We ran r²SCAN's bands fitted to HSE06's (with spin-orbit coupling) on orthorhombic La3AlTe6 (Cmc21, No. 36) and found that its E_g of the adopted band structure in HSE06 with spin-orbit interaction is 1.57 eV.
We ran DFT (r2SCAN) on orthorhombic LaPd2Te2 (Pnma, No. 62) and found that its V/N is 25 Å3/atom.
When Ge2TeSe (R3m) is calculated with r²SCAN+rVV10, the E_f is -0.1 eV atom⁻¹.
We ran DFT (r2SCAN) on the orthorhombic Sc7Al3 (012) surface (Immm, No. 71) and found that its surface energy is 1.4 J/m^2.
We ran DFT (r2SCAN) on tetragonal γ-lithium metaaluminate and found that its highest Γ-point phonon frequency without LO–TO splitting is 848 cm⁻¹, its dominant Raman peak position (120–400 cm⁻¹ window) is 275 cm⁻¹, its Raman scattering efficiency of the strongest peak in the 120–400 cm⁻¹ range is 7.1 10⁻⁹ per cm and steradian, its fraction of the full spectrum's integrated Raman intensity due to the strongest line from 120 to 400 cm⁻¹ is 13 % and its combined scattering efficiency of all Raman peaks from 120 to 400 cm⁻¹ (longitudinal optical phonons omitted) is 14.7 10⁻⁹ per cm and steradian.
When tetragonal Ba4Zr3TiO12 (P4/mmm, No. 123) is calculated with Meep, on r²SCAN with the gap of HSE06, the flat-lens zone efficiency at λ = 532 nm is 35 %.
When NOF (P212121) is calculated with hybrid DFT (HSE06), the theoretical energy band gap is 4.9 eV.
We ran DFT (r2SCAN) on tetragonal LaPtGa3 (I-4m2, No. 119) and found that its V/N is 20 Å3/atom.
When rhombohedral Pd2Te3 (R-3m, No. 166) is calculated with r²SCAN+rVV10, the E_f is -0.3 eV atom⁻¹.
We ran DFT (r2SCAN) on B20 RhGe (P213) and found that its mass per unit volume is 9.88 g/cm³, its energy relative to competing phases is 66 meV/atom, its cohesive energy (E_coh) is 5.15 eV atom⁻¹ and its DOS(E_F) is 0.15 per eV per atom. Measurements on RhGe (Pnma) find a density of 9.8 g/cm³.
We ran isotropic Eliashberg theory in r²SCAN on orthorhombic Sr2CuGeSi2 (Fmmm, No. 69) and found that its T_c (isotropic Migdal–Eliashberg) is 0.0 K.
When tetragonal AgZn2GaS4 (I-42m, No. 121) is calculated with DFT (r2SCAN), the E_f is -0.8 eV atom⁻¹.
We ran a calculation of effective masses (r²SCAN on HSE06's structure, without spin-orbit coupling) on triclinic Y4Zr3O12 (P-1, No. 2) and found that its splitting between the spin-up and spin-down conduction band minima is 0.00 eV, its CB to CB+1 separation ΔE at the CBM k-point is 0.56 eV, its smallest energy separation to the next band among states near the valence band maximum is 0.00 eV, its smallest principal effective mass of holes is 2.00 m₀, its highest hole effective mass in any crystal direction is 6.89 m₀ and its magnitude of the exchange splitting of the valence band edge is 0.00 eV.
When triclinic AsTeS2 (P1, No. 1) is calculated with r²SCAN+D4, the shear elastic modulus is 4 GPa and the E-modulus is 10 GPa.
We ran hybrid DFT (HSE06) on GeS (Cmcm) and found that its theoretical energy band gap is 0.6 eV. Measurements on GeS (Pnma) find a band gap of 1.59 eV (single crystal, room-temperature absorption).
When rhombohedral NaSn2As2 (R-3m, No. 166) is calculated with r²SCAN+rVV10, the interlayer slip barrier per unit area is 18.84 meV/Å² and the sliding energy barrier (higher value if there are two interlayer gaps) is 18.84 meV/Å².